D022 tantalum trialuminide / optB86b-vdW / a-axis lattice constant 3.845 Å / unit-cell edge length c 8.537 Å [lab value: a = 3.85 Å (TiAl3 type (DO22))]
wolframite-type magnesium molybdate / r2SCAN / ion-clamped dielectric constant 4.45
ZrGeTe₄ (Cmc2₁) / r2SCAN0 / calculated min. direct gap 1.71 eV
CeRu₂Si₂ (I4/mmm) / LDA / ΔE_f -0.85 eV/atom
tetragonal KO2 (I4/mmm) / vdW-DF2 / calculated E_g 0.00 eV
lanthanum vanadate (P2₁/c) / rev-vdW-DF2 / calculated E_g 3.48 eV [lab value: band gap = 3.5 eV (monoclinic monazite, powder)]
lead(II) oxide (P4/nmm), r2SCAN-D4 optimized structure / r2SCAN / ion-clamped dielectric constant 5.86
rock-salt TmTe (Fm-3m), 4f electrons in the valence / PBEsol+U / static relative permittivity 15.1 [lab value: static permittivity = 7.2]
BaSn₂S₅ (Pccn) / r2SCAN0 / calculated E_g 3.59 eV [lab value: BaSn2S5 (orthorhombic): band gap = 2.35 eV (single crystal, approximate value)]
chalcopyrite silver aluminum telluride, geometry optimized at the r²SCAN+rVV10 level / G₀W₀@HSE06 / calculated min. direct gap 2.49 eV [lab value: band gap = 2.27 eV (chalcopyrite, 300 K)]
rock-salt RbI (Fm-3m), on the r2SCAN+rVV10 structure / QSGW with the vertex / calculated min. direct gap 6.61 eV [lab value: band gap = 6.1 eV (rocksalt)]
cryolite-type potassium hexafluoroyttrate (P2₁/c) / vdW-DF-cx / cell volume per atom 18.9 Å³ per atom
CdI2-type magnesium iodide / optB86b-vdW / ΔE_f -1.09 eV/atom [lab value: formation enthalpy = -87.5 kcal/mol (298 K)]
Ga2SnGeS6 (Fdd2) / r2SCANh / calculated E_g 2.07 eV
C15 TaV₂ (Fd-3m) / PBE0 / a-axis lattice constant 7.076 Å [lab value: a = 7.16 Å (MgCu2 type, neutron diffraction)]
magnesium oxide (Fm-3m) / BEEF-vdW / cell volume per atom 9.8 Å³ per atom [lab value: volume = 9.28 Å³/atom (77 K, diffraction)]